DFT results

compound, symmetry, system, method, remark, work function φ [eV], measured
3R graphite (carbon), -, "isolated sheet, number of layers: 3", rev-vdW-DF2, doubtful, 4.46, "C (P63/mmc): work function 4.8 eV (film, 7 layers, Kelvin probe force microscopy in ultra-high vacuum)"
monoclinic Si2CGe, "Cm, no. 8", "(010) face, t_film = 5.1 Å", DFT (LDA), -, 5.29, -
ScNbInC, P63mc, "(10-10) surface, 8.4 Å film", DFT-PBE, -, 3.51, -
monoclinic ordered Zr0.5Ti0.5Si, "P2_1/m, no. 11", "(100) face, t_film = 10.3 Å", DFT-PBE, -, 3.66, -
orthorhombic Ba3Al2Si2, "Immm, no. 71", "(100) face, t_film = 8.5 Å", r2SCAN+rVV10, -, 2.78, -
triclinic Li9Al4, "P-1, no. 2", "(110) face, t_film = 8.7 Å", DFT-PBE, -, 3.53, -
ordered Sc0.5In0.5N, -, "(11-20)-oriented film, roughly 8 Å in thickness, a {110} face of the cubic parent, outermost nitrogen substituted with phosphorus", rev-vdW-DF2, doubtful: this method may have relaxed the cell to another structure than the given one, 4.75, -
Fe5Ni2, C2/m, "(100) surface, 4.1 Å film", DFT-PBEsol, -, 4.74, -
1T-tantalum disulphide, -, "isolated sheet, number of layers: 4", rev-vdW-DF2, -, 5.31, TaS2 (P-3m1): work function 5.2 eV
TiAl4, -, "(100)-oriented film, roughly 11 Å in thickness, a {210} face of the cubic parent, outermost aluminum substituted with ruthenium", DFT-PBE, -, 4.33, -
Ti2Te2P, R-3m, "sheet, 1 layer", r2SCAN+rVV10, -, 5.05, -
rhombohedral ordered PbSe0.5Te0.5, "R-3m, no. 166", "(11-20) face, t_film = 6.7 Å", DFT-PBE, -, 4.36, -
monoclinic TaHfSe4, "P2/m, no. 10", "isolated sheet, thickness 1 layer", DFT (LDA), -, 5.10, -
trigonal MnFe2, "P-3m1, no. 164", "(0001) face, t_film = 4.9 Å", DFT-PBE, -, 4.20, -
δ-tungsten mononitride, "P-6m2, no. 187", "(11-20) face, t_film = 10.0 Å", DFT-r2SCAN, -, 4.49, WN (phase not stated): work function 5 eV (capacitor top electrode material)
TaNbC2, -, "(110) film, about 11 Å thick ({100} on the underlying cubic axes)", PW91, -, 3.46, -